Simulation summary

r²SCAN+rVV10 predicts that tetragonal ZnSiBi$_{2}$ (space group I$\bar{4}$2d) (remark: only rough, in a semimetal) has a ratio of the second-greatest to the greatest of the three principal plasma energies of 0.88.
DFT-HSE06 gives monoclinic SbO(PO$_{4}$) (space group C2/c) a net magnetic moment of 0.0 μB per atom.
DFT-r2SCAN gives tetragonal TiSn$_{2}$O$_{6}$ (space group P4$_{2}$/mnm) a net magnetic moment of 0.0 μB per atom.
strained cells' levels (r²SCAN, without spin-orbit coupling) predicts that orthorhombic TaI$_{2}$Cl$_{2}$ (space group Immm) has a holes' deformation potential of 1.3 eV.
Boltzmann equation in r²SCAN predicts that half-Heusler YNiSb (temperature: 300) has a mean lattice thermal conductivity in r2SCAN at 300 K of 9.1 W/(m K), a lattice thermal conductivity in its worst direction at 300 K by the Boltzmann equation in r2SCAN of 9.10 W/(m K), a ratio of the best direction's lattice thermal conductivity to the worst's at 300 K by the Boltzmann equation in r2SCAN of 1.00, a mean width of the phonons, as a share of their frequency, at 300 K by the Boltzmann equation in r2SCAN of 0.80 % and a share of the lattice thermal conductivity that is tunnelling between modes at 300 K by the Boltzmann equation in r2SCAN of 1.00 %. When it is measured, the thermal conductivity is 2.3 W/(m K) (300 K, lattice part).
HSE06+D3 predicts that trigonal Ge$_{2}$Te$_{3}$ (space group P$\bar{3}$1m) has a share of the heat-carrying phonons' scattering that is by four-phonon collisions at 300 K by the Boltzmann equation in HSE06 of 5.8 % and a free path beyond which half of the heat is carried at 300 K by the Boltzmann equation in HSE06 of 23.7 nm.
DFT-HSE06 predicts that rhombohedral Zn$_{3}$In$_{2}$Se$_{6}$ (space group R3) has a calculated band gap of 1.9 eV.
DFT-r2SCAN predicts that a (012)-oriented orthorhombic NbAl$_{2}$ surface (space group Pnma) has a surface energy of 1.9 J/m².
r²SCAN with the gap of HSE06, with independent particles gives rhombohedral Sn$_{2}$O$_{3}$ (tin sesquioxide) (space group R$\bar{3}$) a film's extinction coefficient k at 365 nm of 0.02 and a film's refractive index n at 365 nm of 2.40.
DFT-HSE06 predicts that alpha-AgGaO2 (space group R-3m) has a lattice thermal conductivity in its best direction at 300 K by the Boltzmann equation in HSE06 of 28.43 W/(m K).
DFT-HSE06 gives orthorhombic MgB$_{2}$O$_{4}$ (magnesium metaborate) (space group Pbcn) a calculated least direct gap of 7.38 eV.
DFT-r2SCAN predicts that trigonal Fe$_{2}$Si$_{3}$ (space group P$\bar{3}$m1) has a shear modulus of 118 GPa and a Young's modulus of 302 GPa.
r²SCAN, Reuss's bound at 300 K gives cubic FeN (iron mononitride) (space group F$\bar{4}$3m) a Reuss bulk modulus at 300 K by r2SCAN of 164.8 GPa. When FeN (P63/mmc) is measured, the bulk modulus is 185 GPa (single crystal, single-crystal synchrotron XRD in a diamond anvil cell).
DFT-r2SCAN predicts that orthorhombic ErCd$_{4}$ (space group Imma) has a density of 9.01 g/cm³, an energy above competing phases of 24 meV/atom and a states at Fermi level of 0.55 per eV per atom.
DD-r²SCANH with spin-orbit coupling gives hexagonal Ca$_{3}$SbBO$_{3}$ (space group P6$_{3}$/mmc) a calculated band gap of 3.4 eV.
DFT-HSE06 gives orthorhombic CuHg$_{2}$InS$_{4}$ (space group Pmn2$_{1}$) a calculated least direct gap of 0.72 eV.